DFT results

NaLi2AgS2 [Ibam] by r2SCAN => distance to the next valence band 0.28 eV
monoclinic CsBeVTe3 [No. 11] by HSE06 => calculated least direct gap 0.39 eV
tetragonal LaMnCuSi2 [No. 119] by r2SCAN => net moment 0.78 μB/atom
rhombohedral Mg2Pd3Ag2 [No. 166] by r2SCAN => plasma frequency 5.58 eV, rms Fermi velocity 8.58 ×10⁵ m/s, resistivity times mean free path 14.8 ×10⁻¹⁶ Ω m², lowest plasma frequency 5.41 eV, highest plasma frequency 5.90 eV, resistivity times mean free path along best axis 13.8 ×10⁻¹⁶ Ω m²
In2SbAs [I-42d] by HSE06 => calculated least direct gap 0.32 eV, calculated band gap with spin-orbit coupling 0.14 eV, calculated least direct gap with spin-orbit coupling 0.14 eV; vs lab value: InAs0.50Sb0.50 (alloy, zinc blende, F-43m): band gap = 0.11 eV (film, 5 K, magneto-infrared transmission)
orthorhombic Hg2InCl [No. 63] by r2SCAN+rVV10 => nearest neighbours (In–Cl) 2.80 Å, nearest neighbours (Hg–Hg) 3.04 Å
monoclinic Pd7Zn3 [No. 12] by r2SCAN => unscreened plasma energy of free electrons 4.04 eV, least unscreened plasma energy over polarisations 3.47 eV, plasmonic quality −ε1/ε2 at 633 nm 0.39, sunlight absorbed by an opaque piece 36 %, daylight through a 10 nm film 23 %, width of hyperbolic range 0.00 eV
triclinic C19H21NO3 [No. 1] by r2SCAN+rVV10 => mean electron mass 6.90 m_e